DFT results

* CrIr<sub>4</sub>, (110)-cut slab, ~8 Å thick ({210} of the parent cubic lattice), outermost Ir replaced by Ni: SCAN+rVV10 net magnetic moment 0.5 μB per atom
* Ti<sub>2</sub>MoAu(110) slab (Fm-3m, no. 225), 4.5 Å thick: HISS work function 4.5 eV
* Ba<sub>2</sub>La<sub>2</sub>ZnW<sub>2</sub>O<sub>12</sub> (R-3, no. 148): HSE06 calculated widest gap near the Fermi level 4.747 eV, calculated gap between filled and empty levels 4.747 eV [experiment: band gap 3.75 eV (powder, diffuse reflectance)]
* CsCl-type MnPd, Cu-for-Mn substitution (Cu<sub>Mn</sub>), 1 out of 16: HSE06 substitution energy 0.7 eV
* La<sub>2</sub>Rh<sub>4</sub>InSn<sub>3</sub> (P-4m2, no. 115), neutral Rh vacancy (V<sub>Rh</sub>) (site 3 of 3), 30-atom supercell, referenced to the pure elements: rev-vdW-DF2 (remark: doubtful: it includes the strain energy of another functional's geometry) formation energy 0.5 eV
* BaNi<sub>2</sub>P<sub>2</sub>O<sub>8</sub> (R-3, no. 148), Sn-for-P substitution (Sn<sub>P</sub>), 1 out of 8: LDA+U (remark: not the ground state) net spin moment of the cell 15 μB, largest spin moment on one atom 1.708 μB
* A15 V<sub>3</sub>Pd (Pm-3n, no. 223), Na-for-vanadium substitution (Na<sub>V</sub>), 1 out of 24: r²SCAN lattice constant a 4.799 Å, mean distance from the doped site to its 14 nearest neighbours 2.839 Å, change in volume per atom 1.113 %
* β-lanthanum disulfide(100) slab, 12.1 Å thick: HSE06 ionization potential 4.6 eV
* ScIn (P4/mmm, no. 123), Zr-for-Sc substitution (Zr<sub>Sc</sub>), 1 out of 16: r²SCAN lattice constant a 3.219 Å, lattice constant c 4.289 Å, mean distance from the doped site to its 12 nearest neighbours 3.156 Å, change in volume per atom -0.186 %
* Y3CuZnAg (I4/mmm): HSEsol density of states within about 0.4 eV of the Fermi level 0.582 states/eV per atom
* Sn<sub>2</sub>NiF<sub>6</sub>(10-10) slab (P-3, no. 147), 15.2 Å thick: SevenNet-0 (machine-learned potential) surface energy 0.1 J/m²
* ordered Ga<sub>0.25</sub>Al<sub>0.75</sub>N (P2<sub>1</sub>, no. 4), In-for-Ga substitution (In<sub>Ga</sub>), 1 out of 4: r²SCAN lattice constant a 5.449 Å, lattice constant b 5.069 Å, lattice constant c 6.292 Å, mean distance from the doped site to its 4 nearest neighbours 2.113 Å, change in volume per atom 2.049 %
* KFeTi<sub>2</sub>O<sub>6</sub> (C2/c, no. 15): LDA+U (remark: not the ground state) largest spin moment on one atom 4.080 μB
* Ge2SSe (P3m1), neutral Ge vacancy (site 5 of 6), 48-atom cell, from the pure elements: r²SCAN (remark: doubtful: it includes the strain energy of another functional's geometry) formation energy -0.5 eV
* K<sub>4</sub>MnBr<sub>6</sub> (R-3c, no. 167): LDA largest spin moment on one atom 4.782 μB
* K<sub>2</sub>SiAsP (Ima2, no. 46): r²SCAN bulk modulus 25 GPa